Simulation summary

manganese vanadium oxide (MnVO4) in Cmmm by BLYP (remark: doubtful) → net spin moment 0.60 μB/atom
carborundum in P3m1 by MGGAC → calculated energy band gap 2.51 eV [observed: SiC (8H, P63mc): band gap 2.86 eV (indirect, exciton gap)]
Ta-Mn-Ni compound Ta5Mn4Ni in P4/mmm by r²SCAN → elastic stiffness constant C44 89.76 GPa, Poisson's ratio from the Hill-averaged bulk and shear moduli 0.319, polycrystalline P-wave velocity 5.250 km s⁻¹, transverse acoustic velocity v_T in polycrystalline form 2.706 km s⁻¹, Debye temperature (elastic) 373.0 K
lithium chromium sulfide (LiCrS2) in C2/m by HSEsol → maximum atom-resolved spin moment 2.973 μ_B [observed: LiCrS2 (P-3m1): ordered moment 2.26 μB (powder, for Cr, neutron diffraction)]